[PET-OMat-S (machine-learned potential)] Fe2C (I4/mcm), at 12 GPa: average volume per atom = 8.3 Å³ per atom
[r2SCAN meta-GGA] NaZnCoH6 (P312): average volume per atom = 9.1 Å³ per atom
[DFT (PBEsol)] monoclinic LiGe₂P₃ (Cm, no. 8) (remark: doubtful: it relaxed to a cell whose proportions differ from the given one's by over 8%): average volume per atom = 19.9 Å³ per atom
[r2SCAN meta-GGA] orthorhombic Ga₄Al₃Sb₃As₄ (Imm2, no. 44): average volume per atom = 25.4 Å³ per atom
[MACE-MPA-0+D3(BJ) (machine-learned potential)] rhombohedral ordered CdAl₀.₅In₁.₅S₄ (R-3m, no. 166): average volume per atom = 21.9 Å³ per atom
[r2SCAN meta-GGA] rhombohedral W₅Al₂CN₂ (R-3m, no. 166): average volume per atom = 12.3 Å³ per atom
[DFT (PBEsol)] cinnabar CdTe: average volume per atom = 30.0 Å³ per atom [lab value: CdTe (F-43m): volume 34.01 Å³/atom (diffraction)]
[r2SCAN meta-GGA] GaAl3BP5 (R3m), -1% biaxial strain in the (10-10) plane: average volume per atom = 18.5 Å³ per atom
[r2SCAN meta-GGA] K3TeO3F3 (R3), -1.5% biaxial strain in the (0001) plane: average volume per atom = 16.9 Å³ per atom
[r2SCAN meta-GGA] Sc4Co2NiZn (R-3m), +4.5% uniaxial strain along [1-100]: average volume per atom = 16.2 Å³ per atom
[DFT (PBEsol)] Tl4MnSnF12 (R-3m), at 6 GPa: average volume per atom = 14.6 Å³ per atom
[DFT (PBEsol)] trigonal Gd₂CN₂O₂ (P-3m1, no. 164), (0001)-plane biaxial strain: -1.6%: average volume per atom = 14.0 Å³ per atom
[PET-MAD-S 1.6 (machine-learned potential)] monoclinic Ba₂LaTaO₆ (P2₁/c, no. 14), (010)-plane biaxial strain: +1.2% (remark: doubtful): average volume per atom = 16.4 Å³ per atom
[r2SCAN meta-GGA] monoclinic ordered In₀.₅Ga₀.₅Sb₀.₅As₀.₅ (Cm, no. 8): average volume per atom = 28.7 Å³ per atom
[DFT-LDA] Ga5H9 (I4mm), at 2 GPa: average volume per atom = 12.6 Å³ per atom
[r2SCAN meta-GGA] Hg3Zn3Se4Te2 (P3m1), +1% biaxial strain in the (0001) plane: average volume per atom = 28.3 Å³ per atom
[WC] tetragonal Co₂TaSi₂ (I4/mmm, no. 139): average volume per atom = 12.5 Å³ per atom
[r2SCAN meta-GGA] trigonal ordered RbPbP₀.₅As₀.₅ (P3m1, no. 156): average volume per atom = 34.4 Å³ per atom
[r2SCAN meta-GGA] Al4Zr2C5 (R-3m): average volume per atom = 12.0 Å³ per atom [lab value: Al4Zr2C5 (R3m): volume 11.86 Å³/atom (diffraction)]
[PET-OMAD-S (machine-learned potential)] kyanite (Al2SiO5) (P-1), -2.4% uniaxial strain along [100]: average volume per atom = 9.1 Å³ per atom [lab value: unstrained Al2SiO5 (P-1): volume 9.13 Å³/atom (diffraction)]
[MACE-MPA-0 (machine-learned potential)] SiC (P3m1), -2% biaxial strain in the (11-20) plane: average volume per atom = 10.2 Å³ per atom [lab value: unstrained SiC (24-layer polytype, R3m): volume 10.37 Å³/atom (diffraction)]
[HSE06 hybrid DFT] rhombohedral Cr₃W₃Ge₂ (R32, no. 155): average volume per atom = 13.4 Å³ per atom
[r2SCAN meta-GGA] orthorhombic ordered Mg₀.₅Zn₀.₅O (Pmmn, no. 59): average volume per atom = 9.5 Å³ per atom
[DFT (PBEsol)] tetragonal Co₄Pt₅Zn (P4/mmm, no. 123): average volume per atom = 13.1 Å³ per atom